DFT results

DFT (PBEsol) run on tetragonal Ru4Ga (I4/m) finished: density of states within about 0.2 eV of the Fermi level = 1.212 states/eV per atom
PBEsol+DMFT run on hexagonal ZrNi3Ge2 (P63/mmc) finished: largest lasting moment of a d shell in the paramagnet = 0.074 μB, largest instantaneous moment of a d shell = 1.009 μB, mass enhancement of the quasiparticles = 1.215
DFT (r2SCAN) run on hexagonal Na3Ba3Sb2Bi (P-62m) (remark: without LO-TO splitting) finished: highest zone-center phonon frequency = 172 cm-1
DFT (PBEsol) run on hexagonal GaS (gallium(II) sulfide) (P63/mmc), started as NiAs type (remark: doubtful) finished: formation energy = -0.41 eV/atom; vs measured: GaS (hexagonal, P63/mmc): formation enthalpy -209.2 kJ/mol (298 K)
DFT (r2SCAN) run on hexagonal CrFeB4 (P6/mmm) (remark: doubtful: it relaxed to a cell whose proportions differ from the given one's by over 8%) finished: net magnetic moment = 0.85 μB/atom
rVV10 run on monoclinic C6Cl4O2 (P21/c), at 3 GPa (remark: without LO-TO splitting) finished: highest zone-center phonon frequency = 1634 cm-1; vs measured: C6Cl4O2 (P21/c) at ambient pressure: highest zone-centre phonon 1690 cm⁻¹ (powder, FTIR absorption)
hybrid DFT (HSE06) run on TeOBr4 (I4/m) (remark: doubtful) finished: hole mass (harmonic mean over directions) = 1.927 m_e
PBE0@PBE run on elpasolite Cs2NaYBr6, +0.8% biaxial strain in the (001) plane finished: calculated band gap = 6.45 eV
DFT (PBEsol) run on PbWO3 (Cmmm) finished: density = 11.47 g/cm³, mean distance to the nearest neighbour = 2.160 Å, lattice constant a = 5.635 Å, lattice constant b = 5.652 Å, lattice constant c = 3.991 Å, mean distance from the Pb site to its 12 nearest neighbours = 2.822 Å
DFT (r2SCAN) run on monoclinic Mg3Y2Lu2Co2 (C2/m), C2/m order with 75% unlike pairs finished: volume = 23.1 Å³/atom
PBEsol+DMFT run on tetragonal Tl2VI5Br (I4mm), on the lattice of Cs2VI5Br finished: calculated band gap = 0.00 eV
MVS run on rhombohedral C3H12GaN (R3m) (remark: doubtful) finished: hole mass (harmonic mean over directions) = 1.817 m_e
DFT (LDA) run on hexagonal Y3Ni2MnAl3 (P-62m), spins parallel finished: net magnetic moment = 0.23 μB/atom
SCAN+rVV10 run on LaNi2Al5 (Immm) finished: density of states within about 0.2 eV of the Fermi level = 0.316 states/eV per atom
DFT (r2SCAN) run on La3Tl4Sn2 (C2/m) finished: mean distance from the Tl site to its 3 nearest neighbours = 2.982 Å
DFT (r2SCAN) run on Nb5WCo4 (P4/mmm), -0.75% uniaxial strain along [001] finished: mean transverse strain = 0.212 %
SevenNet-0 (machine-learned potential) run on Fe6CoPt2Rh (P4mm) (remark: without LO-TO splitting) finished: highest zone-center phonon frequency = 269 cm-1
DFT (PBEsol) run on rhombohedral Sn2TaZrO6 (R3m) finished: formation energy = -2.25 eV/atom
WC run on ZrSn2S6 (P-31m) finished: mean electron effective mass = 0.49 m_e
DFT (r2SCAN) run on orthorhombic CuAgF2 (Pmma) finished: volume = 12.5 Å³/atom
DFT (PBEsol) run on rhombohedral MnAl2HfO6 (R3) (remark: not the ground state) finished: bulk modulus = 186 GPa
DFT (PBEsol) run on rhombohedral CsNa2P (R3m), on the lattice of CsNa2As (remark: doubtful: the gap is so narrow that the bands may be crossed or inverted) finished: calculated smallest direct gap = 0.112 eV
DFT (PBEsol) run on tetragonal Mg2CdZnTe4 (I-42m) finished: volume = 32.2 Å³/atom
DFT (r2SCAN) run on tetragonal In2GaBAs4 (I-42m) finished: volume = 22.8 Å³/atom